{"compound": "CoNi3Si4", "space_group": "R3", "system": "Al substituting for Si (next to 1 Co, 6 Ni and 6 Si), 6.25% Al", "method": "PBE", "unit cell dimension a [Å]": 6.345, "cell length c [Å]": 7.796, "average of the 13 shortest interatomic distances from the doping site [Å]": 2.598, "relative change in mean atomic volume [%]": 0.381}
{"compound": "LiAl (lithium aluminide)", "space_group": "I41/amd, #141", "system": "Au_Li center, -0.75% (001) epitaxial strain, dopant fraction 1/16", "method": "PBEsol", "unit cell dimension a [Å]": 4.436, "cell length c [Å]": 6.391, "average of the 8 shortest interatomic distances from the doping site [Å]": 2.712, "relative change in mean atomic volume [%]": 0.217}
{"compound": "Na4SeSO8", "space_group": "F222, #22", "system": "F_O center (4-fold site), substitution level 1/16", "method": "r2SCAN", "unit cell dimension a [Å]": 6.115, "b [Å]": 10.02, "cell length c [Å]": 12.28, "mean nearest-neighbor distance d_NN of the dopant site [Å]": 2.186, "relative change in mean atomic volume [%]": 2.040}
{"compound": "ordered In0.75Ga0.25Se0.75S0.25", "space_group": "P3m1, #156", "system": "Cd_Ga center, substitution level 1/4", "method": "PBE+D3(BJ)", "unit cell dimension a [Å]": 3.964, "cell length c [Å]": 16.09, "average of the 4 shortest interatomic distances from the doping site [Å]": 2.671, "relative change in mean atomic volume [%]": 0.501}
{"compound": "sulvanite (Cu3VS4)", "system": "Mo_V center, substitution level 1/4", "method": "PBE", "unit cell dimension a [Å]": 5.452, "average of the 4 shortest interatomic distances from the doping site [Å]": 2.280, "relative change in mean atomic volume [%]": 0.956}
{"compound": "cadmium tin diphosphide chalcopyrite", "system": "Sb_Sn center, substitution level 1/8", "method": "r2SCAN", "unit cell dimension a [Å]": 5.949, "cell length c [Å]": 11.63, "average of the 4 shortest interatomic distances from the doping site [Å]": 2.597, "relative change in mean atomic volume [%]": 0.876}
{"compound": "Sc2GaN3", "space_group": "P-3m1", "method": "PBEsol", "unit cell dimension a [Å]": 3.128, "cell length c [Å]": 7.502}
{"compound": "ordered Cd0.5Zn0.5Te", "space_group": "P3m1, #156", "system": "Bi_Cd center, substitution level 1/9", "method": "PBE", "unit cell dimension a [Å]": 4.531, "cell length c [Å]": 7.536, "average of the 4 shortest interatomic distances from the doping site [Å]": 3.051, "relative change in mean atomic volume [%]": 2.032}
{"compound": "ordered Mg0.75Zn0.25O", "space_group": "Pmmm, #47", "system": "In_Mg center (site 1 of 2), 8.33% In substitution", "method": "PBEsol", "unit cell dimension a [Å]": 3.040, "b [Å]": 4.284, "cell length c [Å]": 6.062, "average of the 6 shortest interatomic distances from the doping site [Å]": 2.207, "relative change in mean atomic volume [%]": 4.487}
{"compound": "PdSeS", "space_group": "P21/c, #14", "method": "PBEsol", "unit cell dimension a [Å]": 7.299, "b [Å]": 5.615, "cell length c [Å]": 5.730}
{"compound": "Heusler MnCo2Si", "system": "Al_Si center, substitution level 1/8", "method": "PBEsol", "unit cell dimension a [Å]": 5.567, "average of the 8 shortest interatomic distances from the doping site [Å]": 2.451, "relative change in mean atomic volume [%]": 0.413}
{"compound": "MgTiCu2", "space_group": "P4/mmm", "method": "PBE", "unit cell dimension a [Å]": 3.104, "cell length c [Å]": 6.333}
{"compound": "K2PdC2", "space_group": "P-3m1, #164", "method": "PBE", "unit cell dimension a [Å]": 5.196, "cell length c [Å]": 5.277, "lab value": "a = 5.076 Å (4 K, neutron powder diffraction)"}
{"compound": "Cd5SeTe4", "space_group": "R3m", "system": "Sb substituting for Te (site 4 of 4), 25% Sb", "method": "PBE", "unit cell dimension a [Å]": 4.557, "cell length c [Å]": 57.80, "average of the 4 shortest interatomic distances from the doping site [Å]": 2.868, "relative change in mean atomic volume [%]": -0.713}
{"compound": "Pb3SnO4", "space_group": "P4mm, #99", "system": "Ag_Sn center, substitution level 1/4", "method": "rev-vdW-DF2", "unit cell dimension a [Å]": 3.991, "cell length c [Å]": 9.877, "average of the 4 shortest interatomic distances from the doping site [Å]": 2.395, "relative change in mean atomic volume [%]": -0.923}
{"compound": "alpha-elemental iron", "system": "Ru_Fe center, substitution level 1/32", "method": "PBEsol", "unit cell dimension a [Å]": 2.800, "average of the 8 shortest interatomic distances from the doping site [Å]": 2.457, "relative change in mean atomic volume [%]": 1.355}